Computed values

1. ZrS2, two-dimensional (2D) nanosheet, in the SnS2 lattice: PBEsol ionization energy 6.39 eV
2. B2 MgPd: PBEsol (remark: doubtful) mean Fermi velocity 6.105 10⁵ m/s
3. GeSi5 (space group #12): HSE06@PBE computed smallest direct gap 1.179 eV
4. GeO2 (space group #5): MACE-MPA-0 (machine-learned potential) energy of formation -1.76 eV/atom; vs measured: GeO2 (P3121): formation enthalpy -550 kJ/mol, or -1.9 eV/atom (298 K, thermochemical tables)
5. Cs2Cu2Cl3Br3 (space group Cm), +1.6% uniaxial strain along [010], other dimensions held: LDA net moment 0.00 μB/atom
6. VCoSi (space group #62), -3% equibiaxial strain in (001): PET-OMAD-S (machine-learned potential) energy relative to the unstrained cell 25.91 meV/atom, mean in-plane stress, positive in tension -12.33 GPa
7. L12 Pd3Fe (space group #221): r2SCAN net moment 1.10 μB/atom; vs measured: saturation moment per atom 1.147 μB (experimental moment per unit cell)
8. Ni2SiAl (space group #123): PW91 (remark: doubtful: it includes the strain energy of another functional's geometry) energy of formation -0.50 eV/atom
9. TiTaGe2 (space group #25): SCAN density of states within about 0.2 eV of the Fermi level 0.413 states/eV per atom, mean Fermi velocity 6.233 10⁵ m/s
10. ordered TaSi0.5Ge0.5 (space group #25): PBE transverse speed of sound in a polycrystal 2.137 km/s, elastic Debye temperature 281.1 K
11. HfMnCo (space group #74): LDA (remark: not the ground state) net moment 0.18 μB/atom
12. Nb5CrSn5 (space group #71): PBE net moment 0.23 μB/atom
13. LiNbNCl (space group P-6m2): PBEsol lattice constant a 3.033 Å, lattice constant c 13.17 Å, density 4.728 g/cm³, mean distance to the nearest neighbour 2.297 Å
14. rutile VO2 (space group #136): SevenNet-0 (machine-learned potential) volume 10.4 Å³/atom; vs measured: volume 9.77 Å³/atom (diffraction)
15. CsLuMn2O6 (space group #187), under an applied pressure of 6 GPa: PBE density of states within about 0.2 eV of the Fermi level 0.255 states/eV per atom, spin polarisation near the Fermi level 36.28 %, largest spin moment on one atom 2.562 μB
16. ordered In0.5Ga0.5N (space group #156): PBE volume 13.9 Å³/atom
17. CdHg2Te3 (space group #5), under uniaxial strain of +3% in the [100] direction, other dimensions fixed: HSE06@PBE computed band gap 1.35 eV
18. TiSi3C3Sn (space group #156): r2SCAN+rVV10 net moment 0.02 μB/atom
19. Fe3NiP4 (space group #6), under uniaxial strain of +3% in the [100] direction, other dimensions fixed: PBEsol computed band gap 0.00 eV
20. Se (space group #152), -1.2% equibiaxial strain in (0001): PBE+D3(BJ) lowest optical phonon at the zone centre (negative if imaginary) 129.9 cm⁻¹
21. chalcopyrite CuGaTe2: PET-MAD-S 1.6 (machine-learned potential) bulk modulus 51 GPa; vs measured: bulk modulus 44 GPa (chalcopyrite)
22. Mo2SSe3, sheet: r2SCAN (remark: doubtful) electron affinity 4.28 eV
23. ordered MoSe1.75S0.25, two-dimensional (2D) nanosheet, -1% equibiaxial in-plane strain: PBE mean electron mass 0.89 m_e
24. CuCd2ZnO4 (space group Pm): PBE energy of formation -0.89 eV/atom
25. MgV7O12 (space group #1): PBE+U largest spin moment on one atom 1.910 μB
26. InAl5P2As4 (space group Pmm2), -2.4% biaxial strain in the (010) plane: PBEsol volume 22.2 Å³/atom
27. NaCdSb (space group #62), -1.2% equibiaxial strain in (100): r2SCAN computed band gap 0.52 eV
28. Ni4Ag5Sn3 (space group #156), in the Ni4Cu5Sn3 lattice: PW91 density of states within about 0.4 eV of the Fermi level 0.405 states/eV per atom
29. body-centered cubic Nb: PBE volume 18.1 Å³/atom; vs measured: volume 18.07 Å³/atom (diffraction)
30. LaMnCu (space group #74): PBE (remark: not the ground state) net moment 0.89 μB/atom
31. Sn2ZrNbO6 (space group #25): PBEsol density 6.197 g/cm³, mean distance to the nearest neighbour 2.047 Å, lattice constant a 4.034 Å, lattice constant b 8.102 Å, lattice constant c 4.243 Å, mean distance from the Sn site to its 4 nearest neighbours 2.421 Å
32. Li2NiCl4 (space group #65): PET-OMat-S (machine-learned potential) volume 19.0 Å³/atom